## IrTe6Br3 in R-3c, #167
r2SCAN+D4 results
mean atomic volume: 31.4 Å³ per atom

## RbCaSb in P4/nmm, #129
r2SCAN results
mean atomic volume: 41.1 Å³ per atom

## Pb3IBrF4 in I4mm
r2SCAN+rVV10 results
mean atomic volume: 21.7 Å³ per atom

## CsSeS in C2/c
r2SCAN+rVV10 results
mean atomic volume: 36.4 Å³ per atom

## BaHCl in P4/nmm
vdW-DF-cx results
mean atomic volume: 22.4 Å³ per atom
experiment: volume 23.29 Å³/atom (diffraction)

## Cu2ZnI4 in I-42m, #121
r2SCAN+rVV10 results
mean atomic volume: 30.3 Å³ per atom

## Hf4In3C2Cl2 in P-3m1, #164
r2SCAN+rVV10 results
mean atomic volume: 18.7 Å³ per atom

## Ba3RuN3 in P6_3/m, #176
r2SCAN+rVV10 results
mean atomic volume: 22.8 Å³ per atom

## ZrHg3 in Pm-3m
r2SCAN results
mean atomic volume: 21.4 Å³ per atom
experiment: volume 20.79 Å³/atom (diffraction)

## Li5Al4Sn in P4/mmm, #123
r2SCAN results
mean atomic volume: 16.4 Å³ per atom

## InBr in Pm-3m
r2SCAN+rVV10 results
mean atomic volume: 30.2 Å³ per atom
experiment: InBr (Cmcm): volume 32.67 Å³/atom (diffraction)

## RbMgPSe4 in I222
r2SCAN+rVV10 results
mean atomic volume: 30.9 Å³ per atom

## SrSnF4 in P4/nmm, #129
r2SCAN+rVV10 results
mean atomic volume: 15.3 Å³ per atom

## Li4CdP2 in P3m1, #156
r2SCAN+rVV10 results
mean atomic volume: 16.7 Å³ per atom

## PtGeS in P2_13, #198
r2SCAN+rVV10 results
mean atomic volume: 16.9 Å³ per atom

## Rb3GaF6 in Fm-3m, #225
r2SCAN results
mean atomic volume: 18.3 Å³ per atom